First-principles data

rock-salt AgCl (uniaxial [001] strain of +1.6%) was studied in MACE-MPA-0 (machine-learned potential), where its atomic volume equals 22.3 Å³ per atom. Experimentally, unstrained AgCl (Fm-3m) has a volume of 21.33 Å³/atom (diffraction).
Within EAM (force field), Co3Pd2Ni2 in R3m is found to have a G_Hill of 55.69 GPa, an aggregate Young's modulus Y (VRH) of 149.7 GPa, an elastic stiffness coefficient c11 of 255.0 GPa, an elastic stiffness coefficient c12 of 122.7 GPa, an elastic stiffness coefficient c13 of 104.1 GPa and an elastic stiffness coefficient c33 of 270.2 GPa.
Within r²SCAN, L12 YTl3 is found to have an atomic volume of 26.5 Å³ per atom. As measured, it has a volume of 25.63 Å³/atom (diffraction).
Within GGA-PBE, AuIn3 in P63/mmc (remark: doubtful: it includes the strain energy of another functional's geometry) is found to have a total energy with respect to the C2/m structure of 48.13 meV/atom.
Within DFT-LDA, WReTe4 in P-6m2 is found to have a ΔHf of 0.04 eV atom⁻¹.
Within PET-OMat-S (machine-learned potential), CaHfNi2C2 in P-4m2 is found to have a lowest q = 0 optical phonon frequency ν_opt (minus sign if imaginary) of 121.4 cm^-1.
Within GGA-PBE, Zr2NiP in P2_1/m is found to have an atomic volume of 16.8 Å³ per atom.
Ge2SiN4 in Cc (shear strain of +1.12% between the [010] and [001] directions) was studied in optB88-vdW (remark: doubtful), where its hole effective mass (harmonic mean over directions) equals 1.340 m_0.